Formula; Space group; System; measured; Method; Remark; Result
Zr3Te2; I4/mmm, #139; -; -; r2SCAN+D3(BJ); -; DOS near EF (about ±0.2 eV) 0.418 states/eV per atom
GeSSe; Ima2, #46; constrained to the SiSSe lattice; -; MGGAC; -; calculated bandgap 2.07 eV
BaSbSe2F; P21/c, #14; -; -; rVV10; -; K0 28 GPa
MgMnSe2; P-4m2, #115; external pressure of 3 GPa; -; WC; -; magnetic moment 1.25 μB/atom
Rb2Si2Se5; C2/c; -3.6% biaxial strain in the (001) plane; -; r2SCAN meta-GGA; -; "strain energy 5.501 meV per atom; average in-plane stress (tensile positive) -0.879 GPa"
Li4CdN2; C2/m, #12; -; -; HSE06 hybrid DFT; doubtful: it includes the strain energy of another functional's geometry; formation energy from the elements -0.27 eV per atom
Al6NP4As; P3m1, #156; -; -; GFN1-xTB (tight binding); -; atomic volume 20.0 Å3/atom
Ta8Cr; I4/mmm, #139; -; -; PET-OMat-S (machine-learned potential); -; "VRH shear modulus G 39.67 GPa; Hill-averaged Young's modulus 111.3 GPa; elastic constant C11 253.7 GPa; elastic constant C12 155.5 GPa; elastic constant C13 162.4 GPa; elastic constant C33 258.6 GPa"
K2BaTa2O7; I4/mmm, #139; -; -; HSE06 hybrid DFT; -; electron band mass 0.45 m₀
VMo2S4; C2/m; +1.2% uniaxial strain along [001]; unstrained VMo2S4 (C2/m): volume 16.03 Å³/atom (diffraction); SevenNet-l3i5 (machine-learned potential); -; atomic volume 16.3 Å3/atom
W3Pb; Pm-3n, #223; -; -; HSE06 hybrid DFT; -; atomic volume 17.1 Å3/atom
Ca2CrO3I; P4/nmm; -; -; HSE12; -; magnetic moment 0.43 μB/atom